Computed values

We ran r2SCAN+U on CsV2O5 (#14) and found that its volume per atom is 17.3 Å³/atom. As measured, CsV2O5 (P21/c) has a volume of 16.89 Å³/atom (diffraction). When Y3Cu6Sn5 (Immm) is calculated with r²SCAN, the plasma frequency is 3.30 eV, the Fermi velocity v_F (rms) is 5.57 ×10⁵ m/s, the ρ_0λ product is 26.7 ×10⁻¹⁶ Ω m², the min. plasma freq. is 2.57 eV, the ω_p,max is 3.81 eV and the ρ × λ (best axis) is 19.8 ×10⁻¹⁶ Ω m².